Calculated properties

Q: What does DFT-PBEsol give for BAlNP(11-20) surface (R3m) (slab thickness = 7.9 Å)?
A: The IP is 5.16 eV.

Task: estimate the DFT-r2SCAN result for Y2ScInAl8N12 (Cm).
Answer: effective mass of electrons 0.43 m_e

Q: What does DFT-r2SCAN give for TaNb2CN2(010) surface (Imm2) (slab thickness = 8.8 Å)?
A: The work function Φ is 2.84 eV.

Q: What does vdW-DF-cx give for As substituting for In (site 2 of 2) in AuSn2In2 (C222) (25% As)?
A: The mean density of states in a window of roughly ±0.4 eV centred on EF is 0.425 states/eV per atom.

Q: What does DFT (LDA) give for a S-on-C substitution (S_C) in Mo3CP2 (R32) (sublattice concentration 1/4)?
A: The mean density of states in a window of roughly ±0.4 eV centred on EF is 0.442 states/eV per atom.

Task: estimate the DFT-PBEsol result for a neutral Na monovacancy (V_Na) (site 2 of 6) in Na6SnWO8 (sodium tin tungsten oxide) (P2) (32-site supercell).
Answer: net magnetic moment of the simulation cell (spin only) 1 μ_B and highest spin moment of any atom 0.243 μ_B

Task: estimate the revPBE result for a 2D form of boron nitride (BN) (P-6m2) (layer count 1) (remark: doubtful: it includes the strain energy of another functional's geometry).
Answer: enthalpy of formation -1.19 eV atom⁻¹

Task: estimate the HSEsol result for NiAs-type magnesium telluride(10-10) surface (P63/mmc) (slab thickness = 11.0 Å).
Answer: IP 6.20 eV

Task: estimate the DFT-PBEsol result for zinc-blende tin carbide (F-43m).
Answer: Hill shear modulus 87.99 GPa, Young's modulus (Voigt–Reuss–Hill average) 216.8 GPa, single-crystal elastic constant C11 210.0 GPa, single-crystal elastic constant C12 97.04 GPa, single-crystal elastic constant C44 118.5 GPa and Poisson's ratio νH in the Hill approximation 0.232

Q: What does DFT-PBEsol give for NbCu2 intermetallic (Fd-3m) (remark: doubtful)?
A: The mean density of states in a window of roughly ±0.4 eV centred on EF is 1.299 states/eV per atom.

Task: estimate the DFT-r2SCAN result for a Bi-on-Sn substitution (Bi_Sn) in SnSi5Ge6 (P3m1) (sublattice concentration 1/4).
Answer: lattice parameter along the a axis 3.982 Å, c 19.82 Å, average distance from the impurity site to the 4 nearest atoms 2.687 Å and volume change per atom 0.680 %

Task: estimate the HSE06@PBE result for beta-germanium nitride(0001) surface (slab thickness = 4.7 Å).
Answer: computed band gap 1.25 eV

Task: estimate the PET-OMat-S (machine-learned potential) result for a (110)-oriented surface of nickel (Ni) (slab thickness = 13.5 Å).
Answer: specific surface energy 2.45 J m⁻²
Experimentally, Ni (Fm-3m) has a mean surface energy of 1.9 J/m².

Task: estimate the HSE06@PBE result for germanium phosphide (GeP) (C2/m).
Answer: computed lowest direct bandgap 0.826 eV
In experiments on GeP (C2/m), the band gap is 0.9 eV.

Task: estimate the PBE+D3(BJ) result for a 2D form of Sn5ZnO6 (tin zinc oxide) (Pm) (layer count 1) (remark: doubtful).
Answer: IP 5.08 eV

Task: estimate the DFT-PBEsol result for GaB2AsSb2 (P3m1).
Answer: mean density of states in a window of roughly ±0.4 eV centred on EF 0.158 states/eV per atom